First-principles data

Ti<sub>2</sub>Co<sub>3</sub>RhSn<sub>2</sub> (space group Pn-3m), double counting: fixed, bands: pbesol, kelvin: 600 by PBEsol+DMFT at 600 K with a fixed double counting, paramagnetic -> PM-state E<sub>gap</sub> (DMFT) 0.0 eV, DMFT mass enhancement 1/Z 2.17, coefficient of the T-linear electronic heat capacity per formula unit in DMFT 54.9 mJ/(mol K²), largest screened local moment along one axis from paramagnetic DMFT 0.67 Bohr magnetons, largest equal-time local moment along one axis in DMFT 1.58 Bohr magnetons
double perovskite Sr<sub>2</sub>TmRuO<sub>6</sub> by r2SCAN meta-GGA -> formation energy per atom -2.78 eV/atom
MnCr<sub>2</sub>VTe<sub>6</sub> (space group R-3), (10-17) facet by r2SCAN meta-GGA -> surface energy per unit area 0.52 J/m^2
ordered Hf<sub>0.5</sub>Zr<sub>0.5</sub>O<sub>2</sub> (space group Cmmm) by r2SCAN+rVV10 -> D<sub>calc</sub> 7.31 g/cm^3, cohesion energy 7.78 eV/atom
NiMn<sub>2</sub>O<sub>4</sub> (space group Cm) by r2SCAN+U -> mean atomic volume 10.7 Å³/atom; vs experimental value: NiMn2O4 (Fd-3m): volume = 10.77 Å³/atom (diffraction)
NaTlRhMo2O3(PO4)3 (space group P21/m), transition: Néel by HSE06 fit to orders -> Weiss temperature θ from exchange constants fitted to HSE06 spin-configuration energies -396 K
Li2InAlTe4 (space group Pc) by r2SCAN+rVV10 -> formation energy per atom -0.78 eV/atom
Tc<sub>2</sub>OBr<sub>2</sub>Cl<sub>4</sub> (space group C2/m) by r2SCAN+rVV10 -> formation energy per atom -0.94 eV/atom
MnInAlSe<sub>4</sub> (space group I-4) by r2SCAN+rVV10 -> D<sub>calc</sub> 4.60 g/cm^3, energy relative to competing phases 1 meV/atom, cohesion energy 3.83 eV/atom
Ag<sub>3</sub>GaSiO<sub>5</sub> (space group P1) by r2SCAN meta-GGA -> mean atomic volume 14.6 Å³/atom
ScVAsSe<sub>2</sub> (space group P2<sub>1</sub>/m) by r2SCAN+rVV10 -> D<sub>calc</sub> 5.24 g/cm^3, energy relative to competing phases 59 meV/atom, cohesion energy 4.81 eV/atom, density of states at the Fermi level 0.19 per eV per atom
Ca2Cu2Te3 (space group C2/m) by r2SCAN meta-GGA -> energy relative to competing phases 26 meV/atom